Calculated properties

| Formula | Symmetry | System | Functional | Remark | Result | experiment |
|---|---|---|---|---|---|---|
| TiWAl6 | P4/mmm | Fe substituting for W, 1 in 4 | r2SCAN meta-GGA | - | average DOS within approximately ±0.4 eV of the Fermi level 0.228 states/eV per atom; electron spin polarization in an energy window around EF 4.91 %; total spin magnetic moment of the cell 2.073 Bohr magnetons; maximum local spin moment 2.304 Bohr magnetons | - |
| tetragonal cesium tantalum oxide (Cs3TaO8) | I-42m, #121 | - | PBE0@PBE | - | calculated VBM–CBM gap 6.62 eV | - |
| In3Al2P2As3 | Cm | (010) surface, 6.2 Å film | DFT (PBEsol) | - | electron affinity 4.81 eV | - |
| tetragonal Pt-Cu-Al compound PtCuAl4(100) | I422, #97 | slab thickness = 6.1 Å | DFT (PBE) | - | work function φ 4.35 eV | - |
| rhombohedral calcium gallium antimonide (CaGa2Sb2) | R-3m, #166 | (11-20) surface, slab thickness = 8.7 Å | PET-MAD-S 1.6 (machine-learned potential) | - | surface energy per unit area 0.72 J m-2 | - |
| Pt2GeSi | Pmc21 | (010) surface, 12.2 Å film | PET-OMat-S (machine-learned potential) | - | surface energy per unit area 1.49 J m-2 | - |
| BaSrTi2O6 | I4mm | - | MACE-MPA-0 (machine-learned potential) | - | mean atomic volume 12.9 A^3/atom | - |
| Ag2S | Cmcm | (010) surface, 10.4 Å film | HSE06@PBE | - | calculated VBM–CBM gap 2.51 eV | bulk Ag2S (α): band gap = 0.9 eV (bulk, approximate) |
| wurtzite GaAs(10-10) | P6_3mc, #186 | slab thickness = 3.5 Å | PBE0@PBE | - | calculated lowest direct bandgap 3.237 eV | bulk GaAs (cubic, F-43m): band gap = 1.42 eV (direct) |
| monoclinic Pt2HfSe5Te | Cm, #8 | - | PET-OMat-S (machine-learned potential) | doubtful: it relaxed to a cell whose proportions differ from the given one's by over 8% | mean atomic volume 26.9 A^3/atom | - |
| monoclinic AlGa2N2P | Cm, #8 | Va_N^{×} (site 4 of 4), 24-site supercell, all Δμ = 0 relative to the elemental phases | DFT (PBEsol) | - | defect formation enthalpy ΔHf 2.60 eV | - |
| orthorhombic titanium tungsten hafnium silicide (TiW2HfSi4) | Pmm2, #25 | - | r2SCAN meta-GGA | - | lattice parameter a 3.023 Å; unit-cell parameter b 7.865 Å; lattice parameter c 5.226 Å | - |
| tetragonal magnesium cadmium telluride (MgCd2Te3) | I-4m2, #119 | - | DFT (PBEsol) | - | mean atomic volume 33.9 A^3/atom | - |
| GaAl3O6 | R3 | Si substituting for Al (site 1 of 3), 1 in 12 | DFT (PBEsol) | - | calculated max. energy gap near EF 4.312 eV; calculated gap between the highest occupied and lowest unoccupied levels 0.000 eV | GaAl3O6 (alloy, R-3c): band gap = 7.88 eV (film, XPS energy-loss onset) |
| Ga3P2As | Imm2 | (010) surface, 5.8 Å film | HSE06@PBE | - | calculated VBM–CBM gap 0.74 eV | - |
| monoclinic sodium lanthanum cadmium phosphide (NaLaCd4P4) | P2/m, #10 | - | DFT-LDA | - | calculated VBM–CBM gap 0.68 eV | - |